First-principles data

Formula	Symmetry	System	observed	Functional	Remark	Result
rock-salt CsCl	Fm-3m	(001) surface, 13.8 Å film	-	HSE06 hybrid DFT	-	conduction band minimum below the vacuum level 0.82 eV
Ag3In	P-3m1	-	Ag3In (Pm-3m): volume = 17.79 Å³/atom (diffraction)	r2SCAN meta-GGA	-	average volume per atom 18.9 Å³ per atom
beta-ZnPd (101)	P4/mmm, No. 123	4.4 Å film	-	DFT-LDA	-	WF 4.91 eV
GaLaBaO₄ (100)	I4mm, No. 107	4.0 Å film	-	DFT (PBE)	-	surface energy per unit area 0.65 J/m^2
Cd₂SeTe (112̄0)	R3m, No. 160	4.5 Å film	-	HSE06@PBE	-	theoretical smallest direct gap 2.606 eV
Ru₂MoW₃	Amm2, No. 38	-	-	revPBE	doubtful: it includes the strain energy of another functional's geometry	enthalpy of mixing ΔH_mix from the Amm2 end members WMo and WRu 121.6 meV atom⁻¹
CuPt-ordered In₂PAs (112̄0)	-	4.2 Å film	-	PET-OMat-S (machine-learned potential)	-	surface energy per unit area 0.41 J/m^2
Co₂SrAs₂ (101)	I4/mmm, No. 139	7.4 Å film	-	DFT (PBEsol)	-	⟨d_NN⟩ 2.423 Å; slab thickness d between the centres of the outermost atoms 6.257 Å; shortest interatomic distance 2.210 Å
WCrSi4	Cmmm	-	-	DFT-LDA	-	lattice parameter a 4.429 Å; lattice constant b 7.641 Å; c-axis lattice parameter 4.419 Å; density 7.732 g/cm3; ⟨d_NN⟩ 2.520 Å; shortest interatomic distance 2.478 Å
AlInO₃	R3c, No. 161	Ga substituting for In (Ga_In), 1 in 8	-	DFT-LDA	-	lattice parameter a 5.071 Å; c-axis lattice parameter 13.20 Å; average distance from the dopant site to its 6 nearest neighbors 2.029 Å; per-atom volume change ΔV/V_0 -1.066 %
CuPt-ordered InGaAs2	R3m	(11-20) surface, 6.3 Å film	-	DFT-LDA	doubtful: it includes the strain energy of another functional's geometry	surface energy per unit area 0.71 J/m^2
NbW3	Fm-3m	-	-	DFT (PBE)	-	polycrystalline longitudinal sound velocity 5.149 km s⁻¹; isotropic aggregate V_S 2.719 km s⁻¹; Debye characteristic temperature from elastic data 355.6 K
TaGe2	P6222	(0001) surface, 11.3 Å film	-	r2SCAN meta-GGA	doubtful: it includes the strain energy of another functional's geometry	surface energy per unit area 1.88 J/m^2
ZrHfCN	P4/mmm, No. 123	-	-	DFT (PBE)	-	near-Fermi-level density of states (DOS, window half-width ≈ 0.4 eV) 0.228 states/eV per atom
MoWSe₂Te₂	Pmn2₁, No. 31	-	-	PBE+D3(BJ)	-	min. optical phonon freq. at Γ (imag. as negative) 19.88 cm^-1
TaZrC₂	P4/mmm, No. 123	-	-	DFT (PBE)	-	near-Fermi-level density of states (DOS, window half-width ≈ 0.2 eV) 0.287 states/eV per atom; mean magnitude of the group velocity on the Fermi surface 7.406 10⁵ m/s
PtCs₂Br₆	-	(110)-cut slab, about 8 Å thick (on the ordered crystal's own axes), with Cl for the outermost Br	-	DFT (PBE)	-	theoretical bandgap energy 1.76 eV
Cd₄P₆ICl	C2, No. 5	-	-	DFT (PBE)	-	m_e* 0.32 m0
WK₂BrCl₅	I4mm, No. 107	-	-	DFT (PBE)	-	theoretical bandgap energy 0.00 eV
Al₁₀WNb	P312, No. 149	Ta substituting for Nb (Ta_Nb), 1 in 4	-	DFT (PBE)	-	substitution energy E_sub 0.29 eV
epsilon-FeSi	-	-	formation enthalpy = -78.8 kJ/mol (298.15 K)	r2SCAN meta-GGA	doubtful: it includes the strain energy of another functional's geometry	E_f -0.28 eV per atom
AgLiCl₂ (112̄0)	R3̄m, No. 166	3.7 Å film	-	DFT (PBEsol)	-	conduction band minimum below the vacuum level 3.17 eV
Au₂O₃ (010)	Fdd2, No. 43	12.8 Å film	-	DFT (PBEsol)	-	surface energy per unit area 1.30 J/m^2
Pt₂Si₃ (112̄0)	P6₃/mmc, No. 194	5.9 Å film	-	DFT (PBE)	doubtful	near-Fermi-level density of states (DOS, window half-width ≈ 0.2 eV) 0.371 states/eV per atom
MoWTa	Fmm2, No. 42	-	-	DFT (PBE)	-	near-Fermi-level density of states (DOS, window half-width ≈ 0.2 eV) 0.464 states/eV per atom; mean magnitude of the group velocity on the Fermi surface 7.901 10⁵ m/s
MgLuYAl	F-43m	-	-	PET-OMat-S (machine-learned potential)	-	E_f -0.27 eV per atom
InGaO₃	R3̄, No. 148	-	InGaO3 (β-Ga2O3 type, C2/m): band gap = 3.3 eV (approximate)	r2SCAN meta-GGA	-	theoretical smallest direct gap 2.600 eV
TlGaSe2	I4/mcm	-	TlGaSe2 (C2/c): band gap = 1.93 eV	HSE06@PBE	-	theoretical bandgap energy 0.98 eV
AlInN₂ (112̄0)	R3m, No. 160	6.7 Å film	Al0.5In0.5N (alloy, wurtzite, P63mc): optical gap = 2.56 eV (film, sputtered on sapphire, degenerate n-type 10^20-10^21 cm-3, Burstein-Moss shifted)	HSE06@PBE	-	theoretical bandgap energy 1.90 eV
Fe₂As (100)	P4/nmm, No. 129	8.9 Å film	-	WC	doubtful: it includes the strain energy of another functional's geometry	surface energy per unit area 2.08 J/m^2
Ti2CuAl	P4/mmm	neutral Cu vacancy, 32-atom cell	-	DFT (PBEsol)	-	mean radial displacement of the defect's first coordination shell (positive outward) 0.006 Å; maximum host-atom displacement Δr_max 0.083 Å
GaRhLi₂ (110)	F4̄3m, No. 216	4.2 Å film	-	DFT (PBE)	doubtful: it includes the strain energy of another functional's geometry	surface energy per unit area 0.89 J/m^2